Computed values

Compound & Symmetry & Functional & Remark & Result & experiment \\
\hline
CoGa3Ni12 & Im-3m & r2SCAN & - & calculated bandgap energy 0.00 eV & - \\
I4Nb2Se3Te & P1 & r²SCAN+D4 & - & incompressibility 20 GPa & - \\
BeCu2GeTe4 & I-4 & HSEsol & - & average volume per atom 24.9 Å³ per atom & - \\
chalcopyrite AgAlS2 & - & HSE06 & - & calculated bandgap energy 3.14 eV & band gap = 3.13 eV (single crystal, room-temperature gap) \\
BeSe4Zn3 & P-43m & r2SCAN & - & average volume per atom 21.3 Å³ per atom & - \\
SSiTe & P21/c & DD-r²SCANH with spin-orbit coupling & - & calculated bandgap energy 2.66 eV & - \\
Cs2InRhSe2Te2 & P2/m & r²SCAN+rVV10 & - & density 5.82 g/cc; energy above the lowest-energy combination of other phases 121 meV/atom; cohesive energy 3.39 eV per atom & - \\
MoP2O6 & C2/c & r²SCAN+U & the magnetic order is undecided & magnetic moment per atom 0.33 μB/atom & - \\
BeRb2Se4Zn2 & Ibam & HSE06 & - & magnetic moment per atom 0.00 μB/atom & - \\
Cd4Mg12Se15 & I-43m & r2SCAN & - & formation energy per atom -1.24 eV per atom & - \\
BaS4Se3 & P3 & HSE06 & - & calculated bandgap energy 2.04 eV & - \\
Ru2SnZn & P4/mmm & r²SCAN+rVV10 & the magnetic order is undecided & magnetic moment per atom 0.10 μB/atom & - \\
Mg11Sc4Si & P21/m & r2SCAN & - & density 2.15 g/cc; cohesive energy 2.56 eV per atom; DOS at the Fermi level 0.487 per eV per atom & - \\
NaBa2La5Zn16Al8 & Pmmm & r²SCAN+rVV10 & - & average volume per atom 21.6 Å³ per atom & - \\
LiNbO2 & P-6m2 & r2SCAN & - & average volume per atom 9.6 Å³ per atom & LiNbO2 (P63/mmc): volume = 9.66 Å³/atom (diffraction) \\
Mg3Te4Zn & I-42m & HSE06 & - & formation energy per atom -0.93 eV per atom & - \\